Computed values

According to PET-MAD-S 1.6 (machine-learned potential), KIn$_{2}$Ga (F$\bar{4}$3m) has a volume of 26.8 Å^3/atom.
According to DFT (LDA), In$_{4}$P$_{3}$As (Amm2) has a volume of 25.6 Å^3/atom.
At the DFT (LDA) level, AlB3As4 (Amm2) shows a volume of 18.9 Å^3/atom.
According to CHGNet 0.3.0 (machine-learned potential), LuIn$_{3}$ (Pm$\bar{3}$m) has a volume of 24.5 Å^3/atom. Measurements on it find a volume of 23.59 Å³/atom (diffraction).
According to DFT (LDA), tetragonal ordered Ba0.5Sr0.5HfO3 (P4/mmm, tetragonal) has a volume of 13.8 Å^3/atom.
According to DFT (PBEsol), NiCu$_{2}$ (Fm$\bar{3}$m) has a volume of 13.0 Å^3/atom.
According to DFT (PBEsol), Zr$_{3}$SiO$_{8}$ (Pmmm) has a volume of 10.2 Å^3/atom.
At the DFT (r2SCAN) level, L10 PdPt (P4/mmm) shows a volume of 15.1 Å^3/atom.
At the DFT (LDA) level, GaInSb$_{2}$ (C2/m) shows a volume of 24.5 Å^3/atom.
At the DFT (PBE) level, TeMoO$_{6}$ (Amm2) (at a pressure of 6 GPa) shows a volume of 13.6 Å^3/atom.
According to rev-vdW-DF2, ScGeBi$_{3}$Te$_{7}$ (P3m1) has a volume of 32.4 Å^3/atom.
According to PET-MAD-S 1.6 (machine-learned potential), Ag$_{3}$AsSe$_{3}$ (R3c) (at a pressure of 1.5 GPa) has a volume of 22.7 Å^3/atom. Experiment gives Ag3AsSe3 (R3c) at ambient pressure a volume of 23.06 Å³/atom (diffraction).